compound & symmetry & method & net spin moment [μB/atom] & expt. \\
\hline
Rh2O3(II)-type Fe2O3 & Pbcn & r²SCAN & 2.0 & Fe2O3 (γ): saturation moment per atom = 0.48 μB (0 K) \\
LiMgPdSn-type CrFeCoGe & - & GGA-PBEsol & 0.8 & saturation moment per atom = 0.75 μB (polycrystal, 5 K, M(H) in a PPMS) \\